Simulation summary

Crystal; Symmetry; Case; Method; Remark; Result; observed
La2Bi; I4/mmm, #139; under biaxial strain of +2.25% in the (001) plane; GGA-PBEsol; -; "unit-cell parameter a 4.728 Å; lattice parameter c 18.07 Å; density 8.006 g/cc; average distance from each atom to its closest neighbor 3.335 Å; shortest Bi–X distance (X in the first shell) 3.331 Å; maximum first-shell bond length around bismuth 3.442 Å"; -
PbSi5N8; Pm, #6; -; PET-MAD-S 1.6 (machine-learned potential); -; volume per atom 11 Å3/atom; -
Ni7SnO12; R-3, #148; -; PBE+U; -; ΔH_f -1.1 eV atom⁻¹; -
SnZn3O4; C2/m, #12; -; PBE+D3(BJ); -; CBM effective mass 0.51 m0; -
Lu2InN3; Immm; -; SevenNet-0+D3(BJ) (machine-learned potential); -; softest optical mode frequency at q = 0 (negative if unstable) 103.0 1/cm; -
KNa4AgSb2; R-3m; -; SevenNet-0+D3(BJ) (machine-learned potential); -; volume per atom 27 Å3/atom; -
10H-SiC; P3m1, #156; under uniaxial strain of +3.6% in the [1-100] direction; GGA-PBE; -; "reciprocal of the direction-averaged inverse hole effective mass 0.660 m0; E_strain 18.70 meV atom⁻¹; applied uniaxial stress (σ > 0 for tension) 15.73 GPa"; unstrained SiC (α, P63mc): hole mass = 1 m_e (weighted average)
Ag2HgI4; I-4, #82; under biaxial strain of -1.2% in the (001) plane; HSE06@PBE; -; calculated min. direct gap 2.155 eV; Ag2HgI4 (I-4): band gap = 2.45 eV (nanostructure, diffuse reflectance)
BaLaFe2O6; Fm-3m, #225; non-spin-polarized; LAK; doubtful: it includes the strain energy of another functional's geometry; ΔE relative to the FM-initialized calculation 1838 meV per Fe atom; -
Ba2AlSbO6; P4/mmm, #123; -; r²SCAN+D3(BJ)-ATM; without LO-TO splitting; highest Γ-point phonon frequency 686 1/cm; -
Na2CO3; P63/mmc; +4.5% biaxial strain in the (0001) plane; HSE06@PBE; -; calculated min. direct gap 4.903 eV; -
IrCuAl4; I422, #97; -; GGA-PBE; without LO-TO splitting; highest Γ-point phonon frequency 336 1/cm; -
FePtSb; P-62m; -; vdW-DF; -; calculated band-gap energy 0.0 eV; -
CdZnSeTe; P3m1; -; HSE06+D3(BJ); -; calculated band-gap energy 1.6 eV; -
NaCl-type MgSe; -; -; GW (G0W0 from PBEsol); -; calculated min. direct gap 3.767 eV; MgSe (zincblende, F-43m): band gap = 4.0 eV
Sc2O3; P42/mcm, #132; -; GGA-PBEsol; -; ΔH_f -3.2 eV atom⁻¹; Sc2O3 (Ia-3): formation enthalpy = -1908 kJ/mol, or -3.9557 eV/atom
TaMoS3Se; P3m1; -; PBE+D3(BJ); -; "unit-cell parameter a 3.257 Å; lattice parameter c 12.19 Å; density 6.703 g/cc; average distance from each atom to its closest neighbor 2.455 Å; shortest Mo–X distance (X in the first shell) 2.423 Å; maximum first-shell bond length around molybdenum 2.424 Å"; -
AgBiF4; R-3m, #166; -; r²SCAN+D3(BJ); -; ΔH_f -2.1 eV atom⁻¹; -
Pd8Ge3Si; Pmm2; at 16 GPa; GGA-PBEsol; -; volume per atom 13 Å3/atom; -
CaH2; Fm-3m, #225; under an applied pressure of 16 GPa; GGA-PBE; -; enthalpy relative to the P42/mnm phase -241.9 meV atom⁻¹; -
SnSiO4; P321; -; HSE03; -; calculated band-gap energy 3.8 eV; -
Mo2Al; I4/mmm, #139; -; PET-OMat-S (machine-learned potential); -; ΔH_f -0.2 eV atom⁻¹; -
Y2AsPO8; I-42d, #122; -; GGA-PBEsol; -; ΔH_f -2.5 eV atom⁻¹; -
cubic SbRb3; -; -; GGA-PBE; -; volume per atom 45 Å3/atom; -